* MoHfS4 (P-6m2, hexagonal): PBE+D3(BJ) (remark: doubtful) mean density of states in a window of roughly ±0.2 eV centred on EF 0.141 states/eV per atom
* Na2AuAgZn2 (P-6m2, hexagonal): DFT-PBEsol mean density of states in a window of roughly ±0.2 eV centred on EF 0.325 states/eV per atom
* ZnN2 (I4/mmm, tetragonal): RPBE mean density of states in a window of roughly ±0.2 eV centred on EF 0.620 states/eV per atom, mean carrier speed at the Fermi energy 5.017 10⁵ m/s
* Hf2Pb3C3Sn2 (R3m), at 4 GPa: DFT (r2SCAN) mean density of states in a window of roughly ±0.2 eV centred on EF 0.466 states/eV per atom
* zirconium monogermanide (Fm-3m, cubic): DFT-PBE mean density of states in a window of roughly ±0.2 eV centred on EF 0.247 states/eV per atom, mean carrier speed at the Fermi energy 4.702 10⁵ m/s, polycrystalline shear modulus in the Voigt-Reuss-Hill approximation 46.48 GPa, Hill-averaged Young's modulus 122.2 GPa, elastic stiffness c11 259.8 GPa, elastic stiffness c12 35.11 GPa
* WMo (R-3m, rhombohedral): optB88-vdW mean density of states in a window of roughly ±0.2 eV centred on EF 0.786 states/eV per atom, mean carrier speed at the Fermi energy 6.952 10⁵ m/s
* HfTiSi4 (Amm2), -3.6% biaxial strain in the (010) plane: DFT-PBE mean density of states in a window of roughly ±0.2 eV centred on EF 0.270 states/eV per atom, average in-plane stress (tensile positive) -9.391 GPa
* Ag2PbGeO4 (P-3m1, trigonal): DFT (r2SCAN) mean density of states in a window of roughly ±0.2 eV centred on EF 0.368 states/eV per atom
* rock-salt VN (Fm-3m): vdW-DF mean density of states in a window of roughly ±0.2 eV centred on EF 0.848 states/eV per atom, mean carrier speed at the Fermi energy 4.351 10⁵ m/s
* RuCoNiGe6 (Imm2, orthorhombic): PW91 mean density of states in a window of roughly ±0.2 eV centred on EF 0.435 states/eV per atom
* Pd (Fm-3m): DFT-PBE mean density of states in a window of roughly ±0.2 eV centred on EF 2.245 states/eV per atom, mean carrier speed at the Fermi energy 2.747 10⁵ m/s
* CuScGaO4 (R3m, rhombohedral): DFT-PBEsol mean density of states in a window of roughly ±0.2 eV centred on EF 0.448 states/eV per atom, spin polarization P close to the Fermi level -66.74 %, max. atomic spin moment ms 0.513 μB
* NiCu5 (C2/m, monoclinic), under biaxial strain of -1.5% in the (001) plane: DFT-PBEsol mean density of states in a window of roughly ±0.2 eV centred on EF 0.407 states/eV per atom, E_strain 6.049 meV/atom, average in-plane stress (tensile positive) -5.696 GPa
* half-Heusler MnPtSn (F-43m, cubic), under an applied pressure of 12 GPa: DFT-PBEsol mean density of states in a window of roughly ±0.2 eV centred on EF 0.527 states/eV per atom, mean carrier speed at the Fermi energy 5.113 10⁵ m/s, spin polarization P close to the Fermi level -2.90 %, max. atomic spin moment ms 3.316 μB; vs measured: MnPtSn (cubic half-Heusler, F-43m) at ambient pressure: ordered moment 3.52 μB (for Mn, 2 K, powder neutron diffraction)
* In3Al5 (P2/m, monoclinic): WC (remark: doubtful: the cells may differ in a second way, such as a distortion that only some of them made, so their differences needn't come from the stated change) mean density of states in a window of roughly ±0.2 eV centred on EF 0.397 states/eV per atom
* Co6PtNi (P-6m2, hexagonal): LAK mean density of states in a window of roughly ±0.2 eV centred on EF 0.551 states/eV per atom, spin polarization P close to the Fermi level -55.48 %, max. atomic spin moment ms 1.979 μB